Simulation summary

| formula | space group | method | V/N [Å³/atom] | experiment |
|---|---|---|---|---|
| CaLi4N6Si2Sr2 | C2/m, #12 | HSEsol | 11.6 | - |
| zircon-type YAsO4 | I41/amd | r2SCAN meta-GGA | 13.1 | volume = 12.40 Å³/atom (diffraction) |
| pseudowollastonite-type NO2SiY | C2/c, #15 | r2SCAN meta-GGA | 12.9 | NO2SiY (Cmcm): volume = 12.95 Å³/atom (diffraction) |
| Na2GeO3 (sodium germanate) | Cmc21, #36 | r2SCAN meta-GGA | 13.7 | volume = 13.83 Å³/atom (diffraction) |
| KMnS2 | P-1, #2 | r2SCAN meta-GGA | 25.9 | - |
| Mn2RhAu | P4/nmm | r2SCAN meta-GGA | 15.2 | - |
| Mg8MoSb15Sn7Te | P1, #1 | r²SCANh | 34.2 | - |
| Ag7CuN16P8 | P-4, #81 | r²SCANh | 10.8 | - |
| BeIn2SiS4 | P-1 | r2SCAN meta-GGA | 23.9 | - |
| N7SbSi6 | P31c, #159 | HSE06 hybrid DFT | 11.5 | - |
| Ba4HNb9O16 | Cmmm, #65 | r2SCAN meta-GGA | 13.5 | - |
| Lu3O6Y | Ia-3, #206 | r2SCAN meta-GGA | 14.2 | - |
| AlAsO4 | P-421m | r2SCAN meta-GGA | 8.9 | AlAsO4 (P3121): volume = 13.68 Å³/atom (diffraction) |
| ordered Ga0.75Al0.25P | I-42m, #121 | r2SCAN meta-GGA | 20.3 | - |
| FeAsO4 (ferric arsenate) | C2221, #20 | r2SCAN meta-GGA | 16.2 | FeAsO4 (P21/c): volume = 12.36 Å³/atom (diffraction) |
| chalcopyrite silver aluminum sulfide | I-42d, #122 | r²SCAN+rVV10 | 21.0 | volume = 20.80 Å³/atom (diffraction) |